DFT results

## monoclinic CdZnSb4 (space group P2_1/c), temperature: 300
Boltzmann equation in PET-MAD, on a structure that the potential relaxed and DFT didn't results
proportion of lattice thermal conductivity due to interband phonon tunnelling at room temperature (Boltzmann transport, machine-learned interatomic potential): 2.31 %
four-phonon scattering fraction for heat-carrying phonons at room temperature (BTE, MLIP): 10.7 %
mean free path above which phonons carry half of the heat at room temperature (Boltzmann transport, machine-learned potential): 156.9 nm
a-axis lattice thermal conductivity at room temperature (BTE, machine-learned potential): 4.34 W/m-K
lattice thermal conductivity along the b axis at room temperature from the Boltzmann transport equation with a machine-learning potential: 4.23 W/m-K
lattice thermal conductivity along the c axis at room temperature (BTE, MLIP): 5.42 W/m-K

## triclinic Cs3AuAl4O8 (space group P-1), temperature: 300
Boltzmann equation in PET-MAD, on a structure that the potential relaxed and DFT didn't results
proportion of lattice thermal conductivity due to interband phonon tunnelling at room temperature (Boltzmann transport, machine-learned interatomic potential): 30.33 %
four-phonon scattering fraction for heat-carrying phonons at room temperature (BTE, MLIP): 8.2 %
mean free path above which phonons carry half of the heat at room temperature (Boltzmann transport, machine-learned potential): 2.1 nm
a-axis lattice thermal conductivity at room temperature (BTE, machine-learned potential): 1.63 W/m-K
lattice thermal conductivity along the b axis at room temperature from the Boltzmann transport equation with a machine-learning potential: 0.47 W/m-K
lattice thermal conductivity along the c axis at room temperature (BTE, MLIP): 1.40 W/m-K

## Zn2Zr2B2TeO12 (space group C2), temperature: 300
Boltzmann equation in PET-MAD, on a structure that the potential relaxed and DFT didn't results
proportion of lattice thermal conductivity due to interband phonon tunnelling at room temperature (Boltzmann transport, machine-learned interatomic potential): 10.69 %
four-phonon scattering fraction for heat-carrying phonons at room temperature (BTE, MLIP): 5.9 %
mean free path above which phonons carry half of the heat at room temperature (Boltzmann transport, machine-learned potential): 26.6 nm
a-axis lattice thermal conductivity at room temperature (BTE, machine-learned potential): 4.31 W/m-K
lattice thermal conductivity along the b axis at room temperature from the Boltzmann transport equation with a machine-learning potential: 4.17 W/m-K
lattice thermal conductivity along the c axis at room temperature (BTE, MLIP): 4.00 W/m-K

## rhombohedral LaPaO4 (space group R-3m), temperature: 300
Boltzmann equation in PET-MAD, on a structure that the potential relaxed and DFT didn't results
proportion of lattice thermal conductivity due to interband phonon tunnelling at room temperature (Boltzmann transport, machine-learned interatomic potential): 8.99 %
four-phonon scattering fraction for heat-carrying phonons at room temperature (BTE, MLIP): 6.6 %
mean free path above which phonons carry half of the heat at room temperature (Boltzmann transport, machine-learned potential): 12.7 nm
a-axis lattice thermal conductivity at room temperature (BTE, machine-learned potential): 4.41 W/m-K
lattice thermal conductivity along the b axis at room temperature from the Boltzmann transport equation with a machine-learning potential: 4.41 W/m-K
lattice thermal conductivity along the c axis at room temperature (BTE, MLIP): 6.41 W/m-K

## LiCu2VSe4 (space group P-42m), temperature: 300
Boltzmann equation in PET-MAD, on a structure that the potential relaxed and DFT didn't results
proportion of lattice thermal conductivity due to interband phonon tunnelling at room temperature (Boltzmann transport, machine-learned interatomic potential): 1.01 %
four-phonon scattering fraction for heat-carrying phonons at room temperature (BTE, MLIP): 16.7 %
mean free path above which phonons carry half of the heat at room temperature (Boltzmann transport, machine-learned potential): 72.7 nm
a-axis lattice thermal conductivity at room temperature (BTE, machine-learned potential): 7.26 W/m-K
lattice thermal conductivity along the b axis at room temperature from the Boltzmann transport equation with a machine-learning potential: 7.26 W/m-K
lattice thermal conductivity along the c axis at room temperature (BTE, MLIP): 2.29 W/m-K

## tetragonal LiAlS2 (lithium aluminum disulfide) (space group I-42d), temperature: 300
Boltzmann equation in PET-MAD, on a structure that the potential relaxed and DFT didn't results
proportion of lattice thermal conductivity due to interband phonon tunnelling at room temperature (Boltzmann transport, machine-learned interatomic potential): 1.06 %
four-phonon scattering fraction for heat-carrying phonons at room temperature (BTE, MLIP): 11.0 %
mean free path above which phonons carry half of the heat at room temperature (Boltzmann transport, machine-learned potential): 113.4 nm
a-axis lattice thermal conductivity at room temperature (BTE, machine-learned potential): 17.97 W/m-K
lattice thermal conductivity along the b axis at room temperature from the Boltzmann transport equation with a machine-learning potential: 17.97 W/m-K
lattice thermal conductivity along the c axis at room temperature (BTE, MLIP): 23.27 W/m-K

## cubic Sc2O3 (scandium(III) oxide) (space group Ia-3), temperature: 300
Boltzmann equation in PET-MAD, on a structure that the potential relaxed and DFT didn't results
proportion of lattice thermal conductivity due to interband phonon tunnelling at room temperature (Boltzmann transport, machine-learned interatomic potential): 10.00 %
four-phonon scattering fraction for heat-carrying phonons at room temperature (BTE, MLIP): 2.0 %
mean free path above which phonons carry half of the heat at room temperature (Boltzmann transport, machine-learned potential): 71.9 nm
a-axis lattice thermal conductivity at room temperature (BTE, machine-learned potential): 12.74 W/m-K
lattice thermal conductivity along the b axis at room temperature from the Boltzmann transport equation with a machine-learning potential: 12.74 W/m-K
lattice thermal conductivity along the c axis at room temperature (BTE, MLIP): 12.74 W/m-K
observed: thermal conductivity 16.5 W/(m K) (295 K), thermal conductivity 18 W/(m K) (cubic)

## orthorhombic BeGeN2 (space group Pmc2_1), temperature: 300, grain: 20
Boltzmann equation in PET-MAD, on a structure that the potential relaxed and DFT didn't results
proportion of lattice thermal conductivity due to interband phonon tunnelling at room temperature (Boltzmann transport, machine-learned interatomic potential): 0.10 %
four-phonon scattering fraction for heat-carrying phonons at room temperature (BTE, MLIP): 1.4 %
mean free path above which phonons carry half of the heat at room temperature (Boltzmann transport, machine-learned potential): 181.6 nm
a-axis lattice thermal conductivity at room temperature (BTE, machine-learned potential): 130.79 W/m-K
lattice thermal conductivity along the b axis at room temperature from the Boltzmann transport equation with a machine-learning potential: 64.82 W/m-K
lattice thermal conductivity along the c axis at room temperature (BTE, MLIP): 62.92 W/m-K